Simulation summary

With PBEsol, we obtain for Co5Mg (P-62m) a transverse speed of sound in a polycrystal of 2.878 km/s and an elastic Debye temperature of 427.6 K. Calculations on La2AlCd (P4/mmm) with PBEsol yield a density of states within about 0.2 eV of the Fermi level of 0.837 states/eV per atom, a mean Fermi velocity of 3.128 10⁵ m/s, a shear modulus (Hill average) of 22.10 GPa, a Young's modulus (Hill average) of 57.81 GPa, an elastic constant C11 of 62.03 GPa and an elastic constant C12 of 37.65 GPa. Calculations on InAsS4 (I-4) with vdW-DF-cx yield a theoretical smallest direct gap of 2.271 eV. In experiments on NbB2 (P6/mmm), the resistivity is 12 μΩ cm (295 K, handbook value). With PBEsol, we obtain for AlB2-type NbB2 (P6/mmm) a phonon-limited resistivity at 300 K of 8.5 μΩ cm. With BEEF-vdW, we obtain for YTiNb2Ge2 (P4mm) a density of states within about 0.2 eV of the Fermi level of 0.854 states/eV per atom. Calculations on AuMoV2 (P4/mmm) with PET-MAD-S 1.6 (machine-learned potential) yield a bulk modulus of 177 GPa. Calculations on alpha-quartz GeO2 (P3_121) (-0.8% uniaxial strain along [1-100]) with rigid-ion Morse (force field) yield an energy relative to the unstrained cell of 0.140 meV/atom and a uniaxial stress, positive in tension of -0.354 GPa. With r2SCAN, we obtain for Cs2Y2CaMgSe6 (Amm2) a mean electron effective mass of 0.83 m_e. Calculations on Cd3BeS3Se (P3m1) (at 1 GPa) with r2SCAN yield a theoretical smallest direct gap of 1.489 eV. Calculations on Ta2NbC2 (R-3m) (on the lattice of NbV2C2) with r2SCAN yield a density of states within about 0.2 eV of the Fermi level of 0.260 states/eV per atom, a Drude plasma energy (mean over directions) of 5.574 eV, a Drude plasma energy (in the basal plane) of 4.834 eV, a Drude plasma energy (along c) of 6.817 eV, a resistivity times mean free path, ρλ (mean over directions) of 12.65 10⁻¹⁶ Ω m² and a resistivity times mean free path, ρλ (in the basal plane) of 15.53 10⁻¹⁶ Ω m². With mBJ, we obtain for CdPb3Se4 (C2/m) a theoretical smallest direct gap of 1.497 eV. With HSE06, we obtain for Pb6S5 (C2/m) a formation energy of -0.42 eV/atom. With SevenNet-l3i5+D3(BJ) (machine-learned potential), we obtain for LiGaS2 (I-42d) a formation energy of -1.13 eV/atom. When CaSO4 (Cmcm) is measured, the volume is 12.76 Å³/atom (diffraction). Calculations on CaSO4 (Cmcm) with r2SCAN yield a volume of 13.8 Å³/atom. Calculations on K3Cl2Br (P-3m1) with HSE06 yield a formation energy of -2.02 eV/atom. With mBEEF, we obtain for RuV2Ti (F-43m) (at 3 GPa) a volume of 13.5 Å³/atom. With optB88-vdW, we obtain for InGa2P2As (I-4m2) (+3.6% biaxial strain in the (001) plane) an energy relative to the unstrained cell of 17.91 meV/atom and a mean in-plane stress, positive in tension of 3.252 GPa. Calculations on SnCN2 (P6_3/mmc) with PBEsol yield a volume of 16.1 Å³/atom. With r2SCAN, we obtain for ZnAgCdPt (P4mm) (on the lattice of PtAuAgZn) a phonon-limited resistivity at 300 K of 6.1 μΩ cm. Calculations on Pt2Ta5Ti (P-4m2) with MACE-MPA-0 (machine-learned potential) yield a lowest optical phonon at the zone centre (negative if imaginary) of 77.68 cm⁻¹. With MACE-MPA-0 (machine-learned potential), we obtain for Ca2BeO3 (Imm2) (remark: doubtful) a lowest optical phonon at the zone centre (negative if imaginary) of 45.09 cm⁻¹. Calculations on SnGeSTe (Pm) (-0.5% biaxial strain in the (100) plane) with optB86b-vdW yield a volume of 27.7 Å³/atom. With r2SCAN, we obtain for AlNiRuTi (F-43m) (remark: without LO-TO splitting) a highest zone-center phonon frequency of 328 cm-1. Calculations on Y2S2Te (P-3m1) with PBEsol yield a formation energy of -1.92 eV/atom.